Rb3K3Zn4Sn3Se13 (R3m) by HSE06+D3 -> theoretical minimum vertical gap between the valence and conduction bands 2.40 eV, theoretical fundamental gap including spin–orbit effects 2.26 eV, D_calc 3.80 g/cc, E_hull (compound itself excluded from the hull) 79 meV per atom; vs experimental value: Rb3K3Zn4Sn3Se13 (trigonal): band gap = 2.6 eV (single crystal), density = 3.435 g/cm³ (single crystal, calculated from X-ray cell)
chalcopyrite magnesium silicon nitride by HSE06 -> theoretical minimum vertical gap between the valence and conduction bands 4.96 eV; vs experimental value: MgSiN2 (Pna21): smallest direct gap = 6.35 eV (film, optical transmittance)
AgHg2O2(NO3) (Pnma) by HSE06 -> theoretical minimum vertical gap between the valence and conduction bands 2.01 eV
CaBi4O9 (P2/c) by r2SCAN -> theoretical minimum vertical gap between the valence and conduction bands 1.62 eV
cubic perovskite barium metasilicate by HSE06 -> theoretical minimum vertical gap between the valence and conduction bands 3.33 eV, theoretical fundamental gap including spin–orbit effects 3.21 eV, D_calc 6.59 g/cc, E_hull (compound itself excluded from the hull) 554 meV per atom; vs experimental value: BaSiO3 (orthorhombic, P212121): density = 4.399 g/cm³ (298 K)
AuBr3 (gold tribromide) (P21/c) by HSE06 -> theoretical minimum vertical gap between the valence and conduction bands 1.80 eV, theoretical fundamental gap including spin–orbit effects 1.56 eV
Mg2P2Se6 (R-3) by HSE06+D3 -> theoretical minimum vertical gap between the valence and conduction bands 3.00 eV, theoretical fundamental gap including spin–orbit effects 2.98 eV, D_calc 4.33 g/cc, E_hull (compound itself excluded from the hull) -91 meV per atom
LaB3O6 (C2/c) by HSE06 -> theoretical minimum vertical gap between the valence and conduction bands 7.34 eV, theoretical fundamental gap including spin–orbit effects 7.34 eV, D_calc 4.20 g/cc, E_hull (compound itself excluded from the hull) 8 meV per atom; vs experimental value: density = 4.2 g/cm³ (single crystal, X-ray density, X-ray diffraction)